Simulation summary

ErVO4 [I41/amd]; HSE; net magnetization 0.50 μ_B/atom
PdCo6AgIn4 [Pmm2]; GGA-PBEsol; net magnetization 0.63 μ_B/atom
Co [Fm-3m], (001) surface, 8.7 Å film; GGA-PBE; net magnetization 1.71 μ_B/atom
half-Heusler MnNiAs (110) surface, 10.0 Å film; GGA-PBEsol; net magnetization 1.33 μ_B/atom
VCl3 [R-3], two-dimensional (2D) nanosheet, 2 layers; LDA; net magnetization 0.50 μ_B/atom
AuCrO2 [R-3m]; GGA-PBE; net magnetization 0.75 μ_B/atom
tetrataenite (NiFe); WC; net magnetization 1.58 μ_B/atom; vs experiment: Fe0.5Ni0.5 (alloy, Fm-3m): saturation moment per atom = 1.69 μB (experimental value quoted from Swartzendruber et al.)
Ti3Cr2N5 [C2/m]; LDA; net magnetization 0.39 μ_B/atom
CoTiO3 (0001) surface [R-3], 9.2 Å film; GGA-PBEsol; net magnetization 0.60 μ_B/atom
AgCoGaO3 [Pmn2_1]; GGA-PBE; net magnetization 0.52 μ_B/atom
CrNbO4 [I4_1md]; GGA-PBEsol; net magnetization 0.50 μ_B/atom
α′-CoFe (110) surface, 4.0 Å film; GGA-PBE; net magnetization 2.27 μ_B/atom
Mn2FeCo2Ni7 [Pm]; r²SCAN; net magnetization 1.54 μ_B/atom
NiBr2 [R-3m]; r²SCAN; net magnetization 0.67 μ_B/atom
L11 PtCo (11-20) surface, 8.1 Å film; GGA-PBEsol; net magnetization 1.17 μ_B/atom
Ti3O5, film with its surfaces parallel to the (001) planes, about 10 Å thick, with V for the outermost Ti; GGA-PBEsol; net magnetization 0.32 μ_B/atom
FeCoB2 (010) surface [Pmc2_1], 3.9 Å film; GGA-PBEsol; net magnetization 0.78 μ_B/atom
FeCoNi [P3m1]; GGA-PBEsol; net magnetization 1.57 μ_B/atom; vs experiment: Fe0.3333Co0.3333Ni0.3333 (alloy, Fm-3m): saturation moment per atom = 1.7 μB (5 K, SQUID magnetometry)
CoCuAl2 [P4/mmm]; GGA-PBEsol; net magnetization 0.00 μ_B/atom
EuO, (110) film, about 9 Å thick; HSE; net magnetization 3.50 μ_B/atom
tetragonal FeTe [P4/nmm], sheet, 4 layers; PBE+D2; net magnetization 1.09 μ_B/atom
HfMn2 [P6_3/mmc]; GGA-PBE; net magnetization 0.31 μ_B/atom
Mn2P2SeS5, two-dimensional (2D) nanosheet; GGA-PBEsol (remark: not the ground state; doubtful); net magnetization 0.97 μ_B/atom
CoIr2 [P-3m1], (0001) surface, 12.7 Å film; RPBE (remark: doubtful); net magnetization 0.65 μ_B/atom